Simulation summary

crystal  space group  case  method  remark  result  measured
Na2SrSnS4  I-42m  -  PET-MAD-S 1.6 (machine-learned potential)  -  elastic constant C11 64.89 GPa; elastic constant C12 10.74 GPa; elastic constant C13 18.09 GPa; elastic constant C33 53.88 GPa; elastic constant C44 7.85 GPa  -
Cd₂HgBr₃I₃  I4̄m2, tetragonal  pressurized to 1 GPa  PBE+D3(BJ)  -  change in volume -4.684 %  -
NiO  -  sheet  PBE  -  net moment 0.51 μB/atom  -
Cs₃MnCu₂F₉  P4/mmm, tetragonal  -  PBE+U  -  volume 15.9 Å³/atom  -
PbZrO3  Pm-3m  on the lattice of PbTiO3  r2SCAN  -  calculated smallest direct gap 2.912 eV  -
CaSn₂Sb₂  P3̄m1, trigonal  -  PET-OMAD-S (machine-learned potential)  without LO-TO splitting  top optical phonon 116 cm-1  -
Lu₃ScAg₄  Im3̄m, cubic  -  PBE  -  density of states at the Fermi level 0.595 states/eV per atom  -
YAlSi2O7  C2  -  PBEsol  doubtful  hole mass (harmonic mean over directions) 2.529 m_e  -
CdZnTe₂  R3m, rhombohedral  -1.5% equibiaxial strain in (0001)  LDA  -  energy relative to the unstrained cell 3.820 meV/atom; mean in-plane stress, positive in tension -1.389 GPa  -
Pt₂STe  -  sheet, uniaxially strained by +1% along a shortest lattice vector  r2SCAN  doubtful  work function 4.71 eV  -
GeHf2O6  C222  +1% biaxial strain in the (100) plane  PBEsol  -  energy relative to the unstrained cell 1.093 meV/atom; mean in-plane stress, positive in tension 0.820 GPa  -
NbTi₃O₈  Pmm2, orthorhombic  -  PBEsol  -  energy of formation -2.97 eV/atom  -
Mn23B3C3  R3m  -  PBE  -  energy of formation -0.15 eV/atom  -
HgSnCO  R3m, rhombohedral  -  WC  -  volume 16.4 Å³/atom  -
CsCl-type CoFe  -  -  LDA  -  volume 10.7 Å³/atom  volume 11.66 Å³/atom (diffraction)
LuScTa₂O₈  C2, monoclinic  -1% equibiaxial strain in (001)  PBE  -  longest distance from O to its first shell of neighbours 1.971 Å; strain normal to the (001) plane 0.936 %  -
wurtzite ZnO  P6₃mc, hexagonal  -  PBEsol  without LO-TO splitting  top optical phonon 531 cm-1  highest zone-centre phonon 552 cm⁻¹ (the silent B1 mode, at 10 K, by inelastic neutron scattering, on a single crystal)
HfSi₃O₈  C2, monoclinic  -  PBEsol  doubtful  hole mass (harmonic mean over directions) 3.400 m_e  -
CdZnO2  P3m1  +2.25% biaxial strain in the (0001) plane  PBE  -  strain normal to the (0001) plane -2.171 %  -
orthorhombic perovskite CdSnO₃  -  -  GLLB-SC  -  hole mass (harmonic mean over directions) 2.045 m_e  -
Ca3LaGe8  P-4m2  -  r2SCAN  -  lattice constant a 4.531 Å; lattice constant c 13.85 Å; density 4.907 g/cm³; mean distance to the nearest neighbour 2.672 Å; shortest distance from Ca to its first shell of neighbours 3.170 Å; longest distance from Ca to its first shell of neighbours 3.425 Å  -
AgInCl₄  R3̄m, rhombohedral  -  PBE+D3(BJ)  doubtful  hole mass (harmonic mean over directions) 2.537 m_e  -
Rb₃K₃Cu₂O₂  P4̄m2, tetragonal  -  PBE  -  volume 33.3 Å³/atom  -
NbMoS₃  P2₁/m, monoclinic  -  rSCAN  -  density of states within about 0.2 eV of the Fermi level 0.328 states/eV per atom  -